Simulation summary

Compound & Space group & Theory & Calculated least direct gap [eV] & measured \\
\hline
Tl2Te3 & C2/c & HSE06 & 1.18 & band gap = 0.68 eV \\